[DFT (LDA)] PtCuAl intermetallic (Imm2, #44): volume per atom = 13.1 Å³ per atom
[DFT (LDA)] nickel monoboride (Cmcm, #63): volume per atom = 7.7 Å³ per atom; vs expt.: volume = 8.02 Å³/atom (diffraction)
[DFT (LDA)] ReC2 (rhenium carbide) (P6_3/mmc, #194): volume per atom = 9.2 Å³ per atom
[WC] GaAlBAs3 (P3m1, #156), under biaxial strain of +1% in the (11-20) plane: volume per atom = 20.1 Å³ per atom
[DFT (PBEsol)] SnSi3C4 (P-43m, #215): volume per atom = 11.6 Å³ per atom
[DFT (PBEsol)] GeSi3 (Fmm2), +2% uniaxial strain along [100]: volume per atom = 22.0 Å³ per atom
[DFT (PBEsol)] sinoite (disilicon dinitride oxide): volume per atom = 12.0 Å³ per atom; vs expt.: volume = 11.81 Å³/atom (diffraction)
[PET-OMAD-S (machine-learned potential)] Ba3SrO4 (Pm-3m): volume per atom = 20.0 Å³ per atom